Computed values

La2 O1 S2 [P4/nmm] by HSEsol -> calculated band gap 0.7 eV
ordered MgGe$_{0.5}$Si$_{0.5}$Sb$_{2}$ [I$\bar{4}$] by GW (G0W0@HSE06) -> calculated band gap 1.3 eV
ε-titanium monoxide, -0.8% biaxial strain in the (10-10) plane by GFN1-xTB (tight binding) -> lowest optical phonon frequency at Γ (imaginary shown as negative) 169.5 cm-1
As1 Ca4 Cl1 S1 Se1 [I$\bar{4}$m2] by HSE -> calculated band gap 2.3 eV
Ge1 Ni3 Zr8 [P422] by PET-OMat-S (machine-learned potential) -> B$_{0}$ 113 GPa
Al1 Nb5 [Cmmm] by GGA-PBEsol -> longitudinal acoustic velocity (polycrystalline average) 5.530 km s⁻¹, S-wave velocity of the polycrystalline material 2.577 km s⁻¹, θ$_{D}$ from elastic constants 334.6 K
Sn3Se2Te [C2/c] by PET-MAD-S 1.6 (machine-learned potential) -> volume per atom 29 A^3/atom
Al4 As4 Cd1 Se1 [R3m] by PET-OMat-S (machine-learned potential) -> volume per atom 25 A^3/atom
ordered SrPtSi$_{1.5}$Ge$_{1.5}$ [C2] by r²SCAN -> mass density 7.352 g/cm^3, average nearest-neighbour interatomic distance 2.613 Å, lattice constant a 6.233 Å, unit-cell parameter b 10.09 Å, c 6.233 Å, β (conventional cell) 90.87 deg
silicon carbide [P$\bar{6}$m2], -0.5% uniaxial strain along [11-20] by GFN1-xTB (tight binding) -> volume per atom 16 A^3/atom; vs experiment: unstrained SiC (R3m): volume 10.36 Å³/atom (diffraction)
As3 Cd3 S1 Sc3 Se2 [Cm] by r²SCAN -> mass density 4.389 g/cm^3, average nearest-neighbour interatomic distance 2.584 Å, lattice constant a 7.445 Å, unit-cell parameter b 12.90 Å, c 7.414 Å, β (conventional cell) 109.5 deg
Bi1 O5 Ta1 [P4/n] by GGA-PBEsol -> lowest optical phonon frequency at Γ (imaginary shown as negative) 29.30 cm-1
WAuNi2 [I-4m2] by MACE-MPA-0 (machine-learned potential) -> elastic modulus C$_{44}$ 110.8 GPa, Poisson's ratio from the Hill-averaged bulk and shear moduli 0.359
Cs1 H2 P1 [Imm2] by LDA -> electron effective mass m* 0.33 m0
ordered ZnS$_{0.25}$Se$_{0.5}$Te$_{0.25}$ [Amm2] by PET-OMAD-S (machine-learned potential) -> B$_{0}$ 60 GPa
Ge4Te7Se [P3m1] by r²SCAN -> volume per atom 27 A^3/atom